Calculated properties

According to GGA-PBEsol, CsNaPH [P3m1] has a theoretical maximum gap around the Fermi energy of 1.200 eV and a theoretical highest occupied to lowest unoccupied eigenvalue gap of 1.200 eV. According to DD-r2SCANH+SOC, Ga5As4Sb [I-4m2] has a theoretical maximum gap around the Fermi energy of 0.785 eV and a theoretical highest occupied to lowest unoccupied eigenvalue gap of 0.785 eV. According to HSE06, a neutral S vacancy in NaLiH2S2 [C2] (24-atom cell) has a theoretical maximum gap around the Fermi energy of 4.575 eV and a theoretical highest occupied to lowest unoccupied eigenvalue gap of 4.575 eV. At the HSE06 level, Mg3ZnO4 [P-43m] shows a theoretical maximum gap around the Fermi energy of 4.452 eV and a theoretical highest occupied to lowest unoccupied eigenvalue gap of 4.452 eV. At the HSE06 level, a neutral Sn-on-Sr antisite (Sn_Sr) in SrSnF6 [R-3] (supercell of 32 atoms) shows a theoretical maximum gap around the Fermi energy of 5.452 eV and a theoretical highest occupied to lowest unoccupied eigenvalue gap of 5.452 eV. According to HSE06, a Co dopant on a Cd site (Co_Cd) in cadmium indate [I41/amd] (site fraction 1/4) (remark: doubtful) has a theoretical maximum gap around the Fermi energy of 1.879 eV. According to r2SCAN+rVV10, a neutral vacant Se site (Va_Se) in CdHg3SeTe3 [Amm2] (supercell of 32 atoms) has a theoretical maximum gap around the Fermi energy of 0.386 eV and a theoretical highest occupied to lowest unoccupied eigenvalue gap of 0.386 eV. At the HSE06 level, a neutral Ga-on-In antisite in InGaB2As4 [P1] (32-atom cell) shows a theoretical maximum gap around the Fermi energy of 0.930 eV and a theoretical highest occupied to lowest unoccupied eigenvalue gap of 0.930 eV. At the DD-r2SCANH level, Ga2Si2O7 [C2/m] shows a theoretical maximum gap around the Fermi energy of 7.533 eV and a theoretical highest occupied to lowest unoccupied eigenvalue gap of 7.533 eV. At the DD-PBE0 level, PbBrI [R-3m] shows a theoretical maximum gap around the Fermi energy of 3.149 eV and a theoretical highest occupied to lowest unoccupied eigenvalue gap of 3.149 eV. At the r²SCAN level, a neutral vacant Po site (Va_Po) (5-fold site) in CaLu2Po4 [P2/m] (supercell of 28 atoms) shows a theoretical maximum gap around the Fermi energy of 0.423 eV and a theoretical highest occupied to lowest unoccupied eigenvalue gap of 0.423 eV. At the HSE06 level, Si20C19Br [P3m1] shows a theoretical maximum gap around the Fermi energy of 0.531 eV and a theoretical highest occupied to lowest unoccupied eigenvalue gap of 0.000 eV. According to HSE06, Ti3GeO8 [P2] has a theoretical maximum gap around the Fermi energy of 3.769 eV and a theoretical highest occupied to lowest unoccupied eigenvalue gap of 3.769 eV. According to HSE06, Fr4IrO4 [C2/m] (remark: not the ground state) has a theoretical maximum gap around the Fermi energy of 1.852 eV, a theoretical highest occupied to lowest unoccupied eigenvalue gap of 1.852 eV and a maximum spin magnetic moment on a single atom of 1.433 μB. At the RS-DDH level, a neutral vacant S site (Va_S) in Cd5S4Se [I-4] (supercell of 30 atoms) shows a theoretical maximum gap around the Fermi energy of 2.683 eV and a theoretical highest occupied to lowest unoccupied eigenvalue gap of 2.683 eV. At the HSE06 level, a neutral N-on-B antisite (N_B) in thallium tetracyanoborate [C2/c] (supercell of 40 atoms) shows a theoretical maximum gap around the Fermi energy of 3.761 eV and a theoretical highest occupied to lowest unoccupied eigenvalue gap of 3.761 eV. According to r²SCAN, GaAl4BP6 [P1] has a theoretical maximum gap around the Fermi energy of 1.338 eV and a theoretical highest occupied to lowest unoccupied eigenvalue gap of 1.338 eV. At the HSE06 level, delafossite copper indium oxide shows a theoretical maximum gap around the Fermi energy of 1.684 eV and a theoretical highest occupied to lowest unoccupied eigenvalue gap of 1.684 eV. At the r²SCAN level, a Mn dopant on an Y site in 2H-YCuO2 [P6_3/mmc] (1/8 substitution) shows a theoretical maximum gap around the Fermi energy of 1.863 eV and a theoretical highest occupied to lowest unoccupied eigenvalue gap of 0.000 eV. When undoped YCuO2 (phase not stated) is measured, the optical gap is 3.5 eV. At the r2SCAN+rVV10 level, a Cu dopant on a W site (Cu_W) in scheelite-type barium tungstate [I41/a] (site fraction 1/4) shows a theoretical maximum gap around the Fermi energy of 2.774 eV and a theoretical highest occupied to lowest unoccupied eigenvalue gap of 0.345 eV. At the rVV10 level, Sc2GeSb2Te7 [P-3m1] shows a theoretical maximum gap around the Fermi energy of 0.330 eV and a theoretical highest occupied to lowest unoccupied eigenvalue gap of 0.330 eV. According to HSE06, a Pb dopant on a Bi site (Pb_Bi) in Ca2BiSbO6 [R3] (site fraction 1/4) has a theoretical maximum gap around the Fermi energy of 2.044 eV, a theoretical highest occupied to lowest unoccupied eigenvalue gap of 0.926 eV, a total spin moment ms of the cell of 1 μB and a maximum spin magnetic moment on a single atom of 0.257 μB. According to HSE06, Bi substituting for Te (4-fold site) in Sc2Te3 [P-1] (1 in 18) has a theoretical maximum gap around the Fermi energy of 0.533 eV and a theoretical highest occupied to lowest unoccupied eigenvalue gap of 0.000 eV. According to GGA-PBEsol, a neutral S-on-Te antisite (site 1 of 3) in Cd6STe5 [C222] (24-atom cell) (remark: doubtful: it relaxed to a cell whose proportions differ from the given one's by over 8%) has a theoretical maximum gap around the Fermi energy of 0.446 eV and a theoretical highest occupied to lowest unoccupied eigenvalue gap of 0.446 eV. According to r2SCAN+D3(BJ)-ATM, a Rb dopant on a Ba site (Rb_Ba) (site 1 of 2) in Ba4GaTaO8 [Cmmm] (25% Rb-doped) has a theoretical maximum gap around the Fermi energy of 3.897 eV and a theoretical highest occupied to lowest unoccupied eigenvalue gap of 0.000 eV. At the HSEsol level, a neutral Ge-on-Se antisite (Ge_Se) (site 3 of 5) in Ge7SSe5Te [Cm] (supercell of 42 atoms) shows a theoretical maximum gap around the Fermi energy of 0.326 eV and a theoretical highest occupied to lowest unoccupied eigenvalue gap of 0.000 eV. At the r2SCAN+D3(BJ)-ATM level, Cs2BaSn2Te4 [C2/m] shows a theoretical maximum gap around the Fermi energy of 0.908 eV and a theoretical highest occupied to lowest unoccupied eigenvalue gap of 0.908 eV. At the HSE06 level, Ta substituting for Cr (site 1 of 2) in Cr3Mn3O8 [C2/m] (1 in 6) (remark: not the ground state) shows a theoretical maximum gap around the Fermi energy of 1.802 eV, a theoretical highest occupied to lowest unoccupied eigenvalue gap of 1.802 eV, a total spin moment ms of the cell of 45 μB and a maximum spin magnetic moment on a single atom of 4.359 μB. At the rMS-RPBEl level, Bi4Si3O12 [I-43d] shows a theoretical maximum gap around the Fermi energy of 4.269 eV and a theoretical highest occupied to lowest unoccupied eigenvalue gap of 4.269 eV. Experimentally, it has an optical gap of 4.35 eV (single crystal, transmission cut-off wavelength). At the rMS-RPBEl level, a Sb dopant on a S site (Sb_S) (site 2 of 3) in HfSn2S3Se3 [P3m1] (site fraction 1/12) (remark: doubtful: the moment doesn't fit the electron count, so bands are partly filled on this k-mesh) shows a theoretical maximum gap around the Fermi energy of 0.217 eV and a theoretical highest occupied to lowest unoccupied eigenvalue gap of 0.000 eV. According to r2SCAN+rVV10, Te substituting for Cl (next to 6 Cs) in Cs3Ag2Cl3Br2 [Fmmm] (1 in 9) (remark: doubtful: the run may have ended in a false, metastable or unconverged electronic or spin state) has a theoretical maximum gap around the Fermi energy of 1.734 eV and a theoretical highest occupied to lowest unoccupied eigenvalue gap of 0.148 eV. At the r2SCAN+D4 level, MgCd3Zn4O8 [Pm] shows a theoretical maximum gap around the Fermi energy of 0.805 eV and a theoretical highest occupied to lowest unoccupied eigenvalue gap of 0.805 eV.